Computed values

crystal & symmetry & system & method & remark & result & expt. \\
\hline
selenium & #148 & - & PBE+D3(BJ) & - & ΔE (vs. P3221 phase) 42.79 meV/atom & - \\
NiFe & P-6m2 & +4.5% shear strain between [1-100] and [0001] & PBE & - & DOS near EF (about ±0.2 eV) 0.896 states/eV per atom; average Fermi velocity 3.235 10⁵ m/s; spin polarization near the Fermi level -46.19 %; largest atomic spin magnetic moment 2.441 Bohr magnetons & unstrained Fe0.5Ni0.5 (alloy, Fm-3m): ordered moment 2.6 μB (for Fe, neutron diffraction and magnetometry) \\
Co2Pd3Ni3Ge8 & #6 & biaxial ε∥ = +0.8%, (100) plane & r²SCAN & - & DOS near EF (about ±0.4 eV) 0.347 states/eV per atom & - \\
rhombohedral double perovskite Ba2BiTaO6 & - & +1.6% (0001) biaxial strain, out-of-plane dimension fixed & SevenNet-0+D3(BJ) (machine-learned potential) & - & lowest zone-center optical phonon frequency (negative if imaginary) 47.69 cm⁻¹ & - \\
ZrTiO4 & Cm & -1.6% uniaxial strain along [010] & LDA & - & calculated VBM–CBM gap 3.2 eV & unstrained ZrTiO4 (alloy, Pbcn): band gap 3.65 eV (diffuse reflectance at room temperature) \\
Ni5Zn4Ga & #83 & - & r²SCAN & - & atomic volume 12 A^3/atom & - \\
Ba2Sr2Co3F14 & P-62m & - & PBE+U & - & atomic volume 15 A^3/atom & - \\
ScInN2 & #12 & - & SevenNet-0 (machine-learned potential) & - & lowest zone-center optical phonon frequency (negative if imaginary) 119.7 cm⁻¹ & - \\
lithium metathioborate & #160 & pressure: 2 GPa & PW91 & - & me* 0.46 m_0 & - \\
SnGe & #186 & - & r²SCAN & - & DOS near EF (about ±0.2 eV) 0.019 states/eV per atom; isotropic shear modulus μ (Hill approximation) 36.33 GPa; isotropic Young's modulus in the Voigt–Reuss–Hill (VRH) scheme 89.38 GPa; ΔE (vs. P3m1 phase) -44.13 meV/atom; Poisson's ratio (Voigt–Reuss–Hill average) 0.230; empirical Vickers hardness estimate 5.485 GPa & - \\
YGaAl2N4 & C2/m & -0.5% uniaxial strain along [100] & PBEsol & - & harmonic average of the effective mass of holes over crystal directions 0.440 m_0; strain energy Es 0.344 meV/atom; uniaxial stress σ (positive in tension) -2.039 GPa & - \\
AuBiSe2 & #156 & pressure: 4 GPa & r²SCAN & - & DOS near EF (about ±0.2 eV) 0.304 states/eV per atom & - \\
HfPtS4 & #10 & biaxial ε∥ = -1.2%, (100) plane & GW (G0W0 from LDA) & doubtful: the step to a band edge, which was taken from another method's bands, may not hold here & calculated VBM–CBM gap 1.4 eV & - \\
silica & #5 & biaxial ε∥ = +0.75%, (001) plane & HSE06@PBE & - & calculated minimum direct band gap 7.419 eV & unstrained SiO2 (P42/mnm): optical gap 8.75 eV (single crystal, 290 K, optical absorption threshold) \\
montroydite (HgO) & Pnma & - & PBE+D3 & - & calculated minimum direct band gap 1.639 eV & - \\
cadmium sulfide & #194 & - & PBEsol & doubtful & mean high-frequency relative permittivity 9.925; directionally averaged long-wavelength refractive index 3.150 & CdS (P63mc): refractive index 2.32; CdS (wurtzite, P63mc): electronic permittivity 5.2 (298 K) \\
MgZnSe2 & #156 & - & LDA & - & atomic volume 24 A^3/atom & - \\
SnSiO4 & #173 & - & PBEsol & - & me* 0.59 m_0 & - \\
Sr3ZrTi2O9 & #123 & - & SevenNet-0 (machine-learned potential) & - & atomic volume 13 A^3/atom & - \\
tetragonal zirconia & - & pressure: 6 GPa & PBE & - & low-frequency dielectric constant 50 & ZrO2 (tetragonal, P42/nmc) at ambient pressure: static permittivity 26 (ceramic, 298 K, at 100 kHz) \\
HfZrN2 & #12 & biaxial ε∥ = +2.4%, (010) plane & MACE-MPA-0 (machine-learned potential) & - & strain energy Es 18.23 meV/atom; mean in-plane stress (negative in compression) 9.871 GPa & - \\
titanium orthosilicate & #65 & uniaxially strained by -2.25% along [100] & PBE & - & atomic volume 9 A^3/atom & - \\
wurtzite gallium phosphide & - & - & HSE06@PBE & - & calculated VBM–CBM gap 2.0 eV & GaP (P63mc): band gap 2.19 eV (nanostructure, film, 10 K, photoluminescence excitation) \\
forsterite (Mg2SiO4) & Pnma & -3% uniaxial strain along [100] & rigid-ion Morse (force field) & - & atomic volume 10 A^3/atom & unstrained Mg2SiO4 (Pnma): volume 10.37 Å³/atom (295 K, diffraction) \\
Mn3Co3Ga2 & #166 & biaxial ε∥ = -1.2%, (0001) plane & PBE & doubtful & magnetic moment per atom 0.3 μB/atom & - \\
Ga2Al2AsSb3 & #6 & - & MACE-MPA-0 (machine-learned potential) & - & θD from elastic constants 261.0 K & - \\
Zr4O7Te & #25 & uniaxially strained by -1.2% along [010] & PET-OMAD-S (machine-learned potential) & - & atomic volume 14 A^3/atom & - \\
MgZn2S2Te & #44 & - & PBEsol & - & harmonic average of the effective mass of holes over crystal directions 0.581 m_0 & - \\
α-Ga2O3 & R-3c & +1.5% shear strain between [0001] and [1-100] & PET-MAD-S 1.6 (machine-learned potential) & - & strain energy Es 0.565 meV/atom; shear stress component 1.239 GPa & - \\
NaLaFeTaO6 & F-43m & at 6 GPa & PBE & - & DOS near EF (about ±0.2 eV) 0.365 states/eV per atom; spin polarization near the Fermi level -100 %; largest atomic spin magnetic moment 0.917 Bohr magnetons & - \\
AuAlSe2 & P63/mmc & - & PBE & - & lowest zone-center optical phonon frequency (negative if imaginary) 19.85 cm⁻¹ & - \\
Re2S3Se & #156 & - & PBEsol & - & calculated VBM–CBM gap 0.0 eV & - \\